How well do first-principles methods describe shandite-type Rh3Sn2S2?

Lattice constant c. Experiment gives 13.307 Å (trigonal) and 13.298 Å (293 K, X-ray diffraction). Calculations give 13.32 Å with DFT (r2SCAN) and 13.28 Å with DFT (PBEsol).

Lattice constant a. In the lab it is 5.612 Å (293 K, X-ray diffraction) and 5.627 Å (trigonal). Calculations give 5.693 Å with DFT (r2SCAN) and 5.628 Å with DFT (PBEsol).

Density. Measurements give 8.243 g/cm³ (trigonal, X-ray density). Calculations give 8.55 g/cm³ with DFT (LDA), 8.14 g/cm³ with DFT (r2SCAN), 8.347 g/cm³ with DFT (PBEsol) and 8.25 g/cm³ with r²SCAN+rVV10.